| formula | space group | system | measured | functional | remark | result |
|---|---|---|---|---|---|---|
| ordered Hf₀.₅Ti₀.₅S₂ | P2/m | +0.75% [010]/[001] shear strain | - | rev-vdW-DF2 | - | frequency of the lowest Γ-point optical mode (negative values denote imaginary frequencies) -82.39 1/cm |
| defect chalcopyrite HgGa₂Se₄ | - | uniaxial [001] strain of +0.75% | - | DFT-PBEsol | - | frequency of the lowest Γ-point optical mode (negative values denote imaginary frequencies) 49.57 1/cm |
| W₂CuAl₅ | P4/mmm | -0.8% isotropic strain within the (110) plane | - | EAM (force field) | - | ΔE vs. the undeformed cell 1.355 meV atom⁻¹; direction-averaged in-plane stress σ_ip (positive for tension) -1.689 GPa |
| Ga3AlP3As | Cm | +2.4% biaxial strain in the (001) plane | - | DFT-PBE | - | unit-cell parameter a 8.056 Å; lattice constant b 8.057 Å; unit cell dimension c 6.771 Å; mass density 3.797 g/cm3; average nearest-neighbor distance 2.414 Å; shortest Al–neighbor distance in the first coordination shell 2.397 Å |
| CaMn₂Sb₂ | P-3m1 | P = 6 GPa | - | DFT-r2SCAN | - | volume 23.8 Å³/atom |
| Pt | Fm-3m | - | C44 76.5 GPa (fcc) | DFT-r2SCAN | - | elastic constant C44 71.25 GPa |
| Cs2PdI6 | Fm-3m | +2% uniaxial strain along [110] | - | DFT-HSE06 | - | calculated electronic band gap 0.45 eV |
| Yb2Ti2O7 | Fd-3m | +3% biaxial strain in the (001) plane | - | HSEsol | 4f levels left out | calculated E_g (direct) 3.765 eV |
| Hf₂TiVN₄ | Cmmm | +2% (001) biaxial strain, out-of-plane dimension fixed | - | DFT-PBEsol | - | density of states within about 0.2 eV of the Fermi energy 0.424 states/eV per atom; degree of spin polarisation around E_F -9.23 %; highest spin moment of any atom 1.274 Bohr magnetons; ΔE vs. the undeformed cell 16.28 meV atom⁻¹; direction-averaged in-plane stress σ_ip (positive for tension) 12.33 GPa |
| diamond-cubic Ge | Fd-3m | - | shear modulus 54.6 GPa, Young's modulus 132 GPa, C11 128.5 GPa (300 K), C12 47.9 GPa (single crystal, 293 K, ultrasonic), C44 67.1 GPa (single crystal, 298 K), Poisson's ratio 0.207 (isotropic average of measured elastic constants) | GFN1-xTB (tight binding) | - | polycrystalline shear modulus in the Voigt-Reuss-Hill approximation 33.42 GPa; modulus of elasticity (Hill average) 86.40 GPa; elastic constant C11 104.6 GPa; elastic constant C12 51.89 GPa; elastic constant C44 39.15 GPa; isotropic Poisson ratio (VRH) 0.293 |
| α-WO₃ | P4/nmm | -3% isotropic strain within the (001) plane | - | DFT-PBE | - | frequency of the lowest Γ-point optical mode (negative values denote imaginary frequencies) -146.6 1/cm |
| BiGaAl₂Sb₄ | P-4m2 | - | - | DFT-HSE06 | - | calculated electronic band gap 0.47 eV |
| Pb₂ZrHfO₆ | P4mm | - | - | DFT-PBE | - | harmonic mean of the directional hole effective masses 0.589 m0 |
| Ge₂Si | Fm-3m | - | - | DFT-PBE | - | density of states within about 0.2 eV of the Fermi energy 0.518 states/eV per atom; average electron speed at the Fermi level 11.16 10⁵ m/s |
| SiGe | Cm | - | - | AM05 | - | volume 21.7 Å³/atom |
| GeBi2Te4 | - | sheet, -0.5% uniaxial strain in its plane, at right angles to a shortest lattice vector | - | HSE06@PBE | - | calculated E_g (direct) 0.998 eV |
| willemite-II Si₃N₄ | - | - | Si3N4 (P63/m): Young's modulus 300 GPa (ceramic, hot-pressed, fully dense); Si3N4 (phase not stated): shear modulus 120 GPa (cutting-tool ceramic) | PET-OMat-S (machine-learned potential) | - | polycrystalline shear modulus in the Voigt-Reuss-Hill approximation 162.3 GPa; modulus of elasticity (Hill average) 400.5 GPa; relative energy vs. the P63/m polymorph 95.34 meV atom⁻¹ |
| ordered CdSe₀.₂Te₀.₈ | I4/mmm | P = 1 GPa | - | CHGNet 0.3.0 (machine-learned potential) | doubtful: it relaxed to a cell whose proportions differ from the given one's by over 8% | volume 29.0 Å³/atom |
| SrCaHf₂O₆ | P4/mmm | in the unit cell of SrCaTi₂O₆ | - | DFT-PBE | - | calculated electronic band gap 3.87 eV |
| Cd₃Pb₅O₈ | Imm2 | - | - | DFT-r2SCAN | doubtful: it includes the strain energy of another functional's geometry | E_f -1.14 eV per atom |
| moganite (SiO₂) | - | under uniaxial strain of +2% in the [001] direction, other dimensions fixed | SiO2 (amorphous): electron mass 0.5 m_e (film, tunnelling effective mass, thermally grown thin oxide, Fowler-Nordheim tunnelling) | DFT-PBEsol | - | average electron effective mass 0.51 m0 |
| ordered In₀.₅Ga₀.₅P | Pmn2₁ | - | - | DFT-PBEsol | - | volume 22.6 Å³/atom |
| ordered CdS₀.₇₅Se₀.₂₅ | P-43m | uniaxial [110] strain of -1% | - | GLLB-SC | - | harmonic mean of the directional hole effective masses 0.341 m0 |
| BiPb₂NbO₆ | Amm2 | - | - | HSE06@PBE | - | calculated E_g (direct) 2.755 eV |
| LiLa₂FeO₆ | R-3 | -2.4% isotropic strain within the (0001) plane | - | DFT-HSE06 | - | magnetic moment 0.30 μB per atom |
| beta-V₂N | - | uniaxial [11-20] strain of +0.5% | - | revPBE | - | calculated electronic band gap 0.00 eV |
| MgSc₂GeO₆ | P2₁/c | P = 15 GPa | - | DFT-r2SCAN | - | average electron effective mass 1.97 m0 |
| BiVBr6 | - | sheet | - | DFT-PBE | - | EA 5.72 eV |
| ScAl₂GaO₆ | R3 | +2.25% [1-100]/[0001] shear strain | - | DFT-r2SCAN | - | average electron effective mass 0.49 m0 |
| MnFeNi2 | P4/mmm | -3% biaxial strain in the (001) plane, other dimensions held | - | DFT-r2SCAN | - | density of states within about 0.4 eV of the Fermi energy 0.614 states/eV per atom; highest spin moment of any atom 3.224 Bohr magnetons |
| ordered Sn₀.₁Ge₀.₈Si₀.₁ | Cm | - | - | PET-OMat-S (machine-learned potential) | - | frequency of the lowest Γ-point optical mode (negative values denote imaginary frequencies) 52.75 1/cm |
| ReSTe | P6₃mc | - | - | vdW-DF | - | elastic constant C33 25.08 GPa; elastic constant C44 4.77 GPa |